Computed values

crystal  space group  system  observed  theory  remark  result
Pt3Cu5  Cmmm  neutral Pt vacancy (next to 10 Cu and 2 Pt), 32-atom cell, Pt-rich  -  hybrid DFT (HSE06)  doubtful: it includes the strain energy of another functional's geometry  formation energy 1.51 eV
zircon-type lutetium orthovanadate  -  Gd atom occupying a vanadium lattice site ($\mathrm{Gd_{V}}$), 1 in 6  undoped LuVO4 (I41/amd): band gap 3.87 eV (luminescence excitation spectra)  hybrid DFT (HSE06)  doubtful  calculated width of the largest electronic gap close to E$_{F}$ 1.566 eV
NiAgSe$_{3}$  C2/m  -  -  DFT-PBEsol  -  cell volume per atom 19.3 Å^3/atom
Mg$_{5}$Zn  R32  Ga atom occupying a Zn lattice site (GaZn), 1 in 8  -  SCAN+rVV10  -  average DOS within approximately ±0.4 eV of the Fermi level 0.321 states/eV per atom
Sc6IrCo5  Cmmm  (010) surface, 19.7 Å film  -  DFT (r2SCAN)  -  average DOS within approximately ±0.2 eV of the Fermi level 0.474 states/eV per atom; maximum local spin moment 1.478 μ_B
CoRhAs$_{2}$  Pmn2$_{1}$  -  -  DFT-PBEsol  -  average DOS within approximately ±0.4 eV of the Fermi level 0.540 states/eV per atom
YGa3  Pm-3m  (111) surface, 14.6 Å film  -  r2SCAN+rVV10  -  average DOS within approximately ±0.2 eV of the Fermi level 0.331 states/eV per atom
ordered GeS$_{0.4}$Se$_{0.4}$Te$_{0.2}$  R3m  -  -  DFT (r2SCAN)  -  calculated lowest direct band-gap energy E$_{dir}$ 0.754 eV